DFT results

We ran MS-PBEl on RbClF in I4/mmm, no. 139 and found that its cell volume per atom is 27.3 Å³ per atom.

When Cu2Al in I4/mmm, no. 139 is calculated with hybrid DFT (HSE06) (remark: without LO-TO splitting), the highest Γ-point phonon frequency is 273 cm-1.

We ran DFT-PBEsol on chalcopyrite copper indium disulfide in I-42d, no. 122 (+3% isotropic strain within the (001) plane) (remark: without LO-TO splitting) and found that its highest Γ-point phonon frequency is 306 cm-1. Measurements on unstrained CuInS2 (I-42d) find a highest zone-centre phonon of 328 cm⁻¹ (infrared spectroscopy).

We ran SevenNet-l3i5 (machine-learned potential) on LaAuS2 in Pnnm, no. 58 and found that its G_Hill is 12.97 GPa, its VRH Young's modulus is 35.49 GPa, its Poisson's ratio (Voigt–Reuss–Hill average) is 0.368, its longitudinal wave velocity of the polycrystalline aggregate is 3.135 km/s, its speed of sound (shear waves, polycrystal) is 1.432 km/s and its θD from elastic constants is 161.7 K.

We ran DFT-PBEsol on CaMg2Ag3 in P4/mmm, no. 123 and found that its cell volume per atom is 19.8 Å³ per atom.

We ran MS-PBEl on NbZn2 in P6/mmm and found that its ΔEf is -0.06 eV per atom.

When MnPtAg in I4mm is calculated with DFT (LDA), the cell volume per atom is 14.7 Å³ per atom.

We ran DFT-PBEsol on RbAgBr2 in R-3m and found that its low-frequency dielectric constant is 8.5.

When ScB3N4 in P-4m2, no. 115 is calculated with DFT (r2SCAN), the cell volume per atom is 7.6 Å³ per atom.

When ZnCuP in P-62m, no. 189 is calculated with hybrid DFT (HSE06), the cell volume per atom is 14.2 Å³ per atom.

We ran DFT-PBEsol on ordered LuP0.75Sb0.25 in Cmmm, no. 65 and found that its cell volume per atom is 21.8 Å³ per atom.

When InAl5Sb6 in P3m1, no. 156 (in the unit cell of InGa5Sb6) is calculated with hybrid DFT (HSE06), the computed Eg^dir is 1.237 eV.